the sodium aluminum telluride NaAlTe2 [I4/mcm] was studied in DFT (PBEsol), where its lattice constant a equals 8.120 Å, its lattice constant c equals 6.778 Å, its crystallographic density D_x equals 4.535 g/cc, its average nearest-neighbor distance equals 2.833 Å, its shortest Te–X distance (X in the first shell) equals 2.648 Å and its longest Te bond length in the first coordination shell equals 2.648 Å. In the lab, it shows a = 8.31 Å.
Within DFT (PBEsol), WNi2Al [Fm-3m] (at 16 GPa) is found to have a lattice constant a of 5.733 Å, a crystallographic density D_x of 11.57 g/cc, an average nearest-neighbor distance of 2.482 Å, a shortest W–X distance (X in the first shell) of 2.482 Å, a longest W bond length in the first coordination shell of 2.482 Å and a ΔV/V_0 of -5.864 %.
Mg2SSe [P3m1] was studied in PBE0, where its theoretical bandgap energy equals 4.57 eV.
Ge1 Si3 Ti2 V2 [Pmm2] was studied in DFT (PBEsol), where its longest Ti bond length in the first coordination shell equals 2.922 Å.
Within GLLB-SC, Ge1 O6 Si2 [C222] (uniaxially strained by +0.8% along [001]) is found to have a theoretical minimum direct energy gap of 7.731 eV.
Within DFT (PBEsol), the hafnium molybdenum nitride HfMoN2 [P-6m2] is found to have a mean atomic volume of 10.5 Å³ per atom.
fluorite silica was studied in DFT (PBE), where its crystallographic density D_x equals 4.152 g/cc, its average nearest-neighbor distance equals 1.984 Å, its lattice constant a equals 4.581 Å and its shortest interatomic distance involving Si equals 1.984 Å. As measured, SiO2 (low moganite, C2/c) has a density of 2.62 g/cm³ (298 K, crystallographic).
Within DFT (PBEsol), Si2N2O [Cmc21] (+3% biaxial strain in the (100) plane) is found to have an orientationally averaged effective hole mass (harmonic average) of 2.317 mₑ, a strain energy per atom of 18.87 meV per atom and an average in-plane stress (tensile positive) of 8.618 GPa.
Within GLLB-SC, rock-salt SrO [Fm-3m] is found to have an electron effective mass of 0.59 mₑ. As measured, it has an electron mass of 0.77 m_e (polaron, Hall mobility).
Within PBE+D3(BJ), Cs2 N2 Te1 Zn3 [P6/mmm] is found to have an orientationally averaged effective hole mass (harmonic average) of 0.490 mₑ.
Within PBE+D3(BJ), 6H-GeC [P63mc] (started as P63mc) is found to have an energy per atom referenced to the P63/mmc structure of -511.6 meV per atom.
GaAl2As3 [P3m1] (-2% biaxial strain in the (11-20) plane) was studied in DFT (PBEsol), where its theoretical minimum direct energy gap equals 0.987 eV.